Computed values

compound; symmetry; case; experiment; method; remark; result
rhombohedral Mg₂Zn₃S₄Se; R3m, #160; (0001) in-plane biaxial strain of +4.5%, no out-of-plane cell relaxation; -; PBEsol; -; "mean distance to the closest neighbouring atom 2.408 Å; minimum first-shell distance around Mg 2.481 Å; maximum distance from Mg to its first-shell neighbors 2.641 Å"
hexagonal close-packed Ru; -; (101̄0) in-plane biaxial strain of -2.4%, no out-of-plane cell relaxation; -; EAM (force field); -; "strain energy Es 117.0 meV per atom; avg. in-plane stress (+ = tension) -73.39 GPa"
triclinic In₃AlAs₄; P1, #1; 42% unlike-species pairs, Cm ordering; -; PBEsol; -; computed bandgap energy 0.00 eV
VMn3O8; Pmmm; +1.5% biaxial strain in the (010) plane, other dimensions held; -; PBE; doubtful; "near-Fermi-level density of states (DOS, window half-width ≈ 0.4 eV) 0.252 states/eV per atom; spin polarization near EF 36.08 %; largest local spin magnetic moment μ_spin 2.475 μ_B; strain energy Es 7.054 meV per atom; avg. in-plane stress (+ = tension) 7.731 GPa"
antifluorite Mg₂Sn; -; [001], [110] shear strain component = +4.5%; -; PBE+SOC; -; near-Fermi-level density of states (DOS, window half-width ≈ 0.2 eV) 0.110 states/eV per atom
GeHfO3; Pm-3m; on the lattice of GeTiO3; -; PBEsol; -; computed lowest direct band-gap energy E_dir 1.807 eV
PbSe; -; sheet; -; PBEsol; doubtful; ionization potential (IP) 6.38 eV
orthorhombic CdCrO₃; Pnma, #62; -; -; PBE+U; -; formation enthalpy -1.75 eV per atom
MnPS₃; -; sheet, constrained to the MnPSe₃ lattice; -; HSE06; -; computed bandgap energy 2.14 eV
monoclinic Ga₃AlO₆; Cm, #8; (100) in-plane biaxial strain of -1.6%; Al0.5Ga1.5O3 (alloy, monoclinic beta, C2/m): band gap = 5.15 eV (film, XPS energy loss onset); HSE06@PBE; -; computed lowest direct band-gap energy E_dir 4.379 eV
tetragonal MgZnSe₂; P4/mmm, #123; [110], [001] shear strain component = +4.5%; -; PBE; -; computed bandgap energy 0.00 eV
Mo2SSe3; P3m1; -; -; LDA; -; cell volume per atom 18.8 A^3/atom
CuAu-type PtNi; -; under an applied pressure of 8 GPa; -; AM05; -; near-Fermi-level density of states (DOS, window half-width ≈ 0.2 eV) 1.845 states/eV per atom
monoclinic SnSiGe₂; Cm, #8; (100) in-plane biaxial strain of -1%; -; PBE; doubtful: the gap is so narrow that the bands may be crossed or inverted; computed lowest direct band-gap energy E_dir 0.077 eV
CaSrSn2O6; P4/mmm; -; -; PBE0@PBE; -; computed bandgap energy 4.03 eV
monoclinic ZrTiGe₂Si₂; C2, #5; (001) in-plane biaxial strain of +1%; -; r²SCAN; -; "near-Fermi-level density of states (DOS, window half-width ≈ 0.2 eV) 0.333 states/eV per atom; strain energy Es 2.522 meV per atom; avg. in-plane stress (+ = tension) 2.522 GPa"
trigonal Cs₂PtC₂; P3̄m1, #164; -; -; PW91; doubtful; CBM effective mass 0.35 m_e
RhAl3; Pm-3m; -; -; PBEsol; -; bulk modulus B 146 GPa
trigonal WMo₂; P3̄m1, #164; -; -; PBE; without LO-TO splitting; highest Γ-point phonon frequency 233 cm⁻¹
tetragonal TlInI₂; P4/mmm, #123; -; -; MACE-MPA-0 (machine-learned potential); -; "elastic constant C44 5.92 GPa; Hill-averaged Poisson ratio 0.317; aggregate compressional wave velocity VP 2.100 km/s; transverse elastic wave velocity in the polycrystal 1.087 km/s; Debye temperature from elastic wave velocities 106.6 K"
trigonal WMoN₂; P3m1, #156; -; -; PBEsol; -; "unit-cell edge length a 2.904 Å; lattice parameter c 6.310 Å; mass density 11.09 g/cm3; mean distance to the closest neighbouring atom 1.978 Å"
Al3B5N8; Amm2; -; -; PBEsol+D3(BJ); -; formation enthalpy -0.96 eV per atom
HfZrSnS6; -; sheet, +1.2% biaxial strain in its plane; -; PBE; -; computed bandgap energy 0.78 eV
Pt3PdGe2Si2; Pm; +0.75% biaxial strain in the (010) plane; -; r²SCAN; -; "near-Fermi-level density of states (DOS, window half-width ≈ 0.2 eV) 0.252 states/eV per atom; strain energy Es 1.227 meV per atom; avg. in-plane stress (+ = tension) 1.684 GPa"